trigonal ordered ZnS0.625Te0.375 (P3m1) was studied in r2SCAN+D3(BJ), where its volume equals 22.4 Å³/atom. cubic SrSiO3 (Pm-3m) (-1.6% [110] uniaxial strain) was studied in rigid-ion Morse (force field), where its volume equals 10.4 Å³/atom. In the lab, unstrained SrSiO3 (C2/c) shows a volume of 14.92 Å³/atom (293 K, diffraction). monoclinic ordered Zr0.25Ti0.75Si (Cm) (+1% [100] uniaxial strain) was studied in GGA-PBEsol, where its volume equals 15.3 Å³/atom. Within GGA-PBEsol, Rh3Pt (I4/mmm) is found to have a volume of 13.9 Å³/atom. Within PET-OMat-S (machine-learned potential), monoclinic AlB3NAs3 (Pm) is found to have a volume of 14.4 Å³/atom. Within OFR2, cubic Ir7Al (Fm-3m) is found to have a volume of 14.0 Å³/atom. Within MS-B86bl, tetragonal W2IrPt (P4/mmm) is found to have a volume of 14.9 Å³/atom. Within HSE, Zn2Pb2SeS3 (Pm) is found to have a volume of 25.1 Å³/atom. cubic ZrRuNiZn (F-43m) was studied in MACE-MPA-0 (machine-learned potential), where its volume equals 15.0 Å³/atom. Within r2SCAN+rVV10, monoclinic V4Rh (C2/m) is found to have a volume of 13.1 Å³/atom. Within PBEsol+D3(BJ), SrMgZnGa2 (I-4m2) is found to have a volume of 20.6 Å³/atom. In3GaAl2N6 (P3m1) (-2.4% biaxial strain in the (0001) plane) was studied in HSE, where its volume equals 12.6 Å³/atom. orthorhombic TaVW2 (Imm2) was studied in optB86b-vdW, where its volume equals 15.7 Å³/atom. Within HSE, PdSn2 (Fm-3m) (+3% uniaxial strain along [001]) (remark: doubtful: the k-mesh, or the interpolation on it, may be too coarse) is found to have a volume of 22.7 Å³/atom. Experimentally, unstrained PdSn2 (I41/acd) has a volume of 21.37 Å³/atom (diffraction). Within r²SCAN, hexagonal AgCuGa2O4 (P-6m2) ((0001) in-plane biaxial strain of -3.6%) is found to have a volume of 10.8 Å³/atom. Within GGA-PBEsol, GaAl2N3 (I-4m2) (-2% biaxial strain in the (001) plane) is found to have a volume of 10.6 Å³/atom. Within HSE, GaAlNP (R3m) is found to have a volume of 15.5 Å³/atom. monoclinic CaSn2 (P21/m) was studied in r²SCAN, where its volume equals 27.8 Å³/atom. Within PET-MAD-S 1.6+D3(BJ) (machine-learned potential), hexagonal Fr3OBr (P63/mmc) is found to have a volume of 40.0 Å³/atom. tetragonal ordered Rb0.5K0.5NaSe0.75S0.25 (I4mm) was studied in SevenNet-0 (machine-learned potential), where its volume equals 30.4 Å³/atom. Within HSE, rhombohedral Lu2InS (R-3m) is found to have a volume of 23.3 Å³/atom. Within r²SCAN, tetragonal Ni3Pd (I4/mmm) is found to have a volume of 11.7 Å³/atom. hexagonal TiNbSiC (P63mc) was studied in r2SCAN+SOC, where its volume equals 13.3 Å³/atom. AgGa3As2Te2 (P-4m2) was studied in HSE, where its volume equals 26.7 Å³/atom.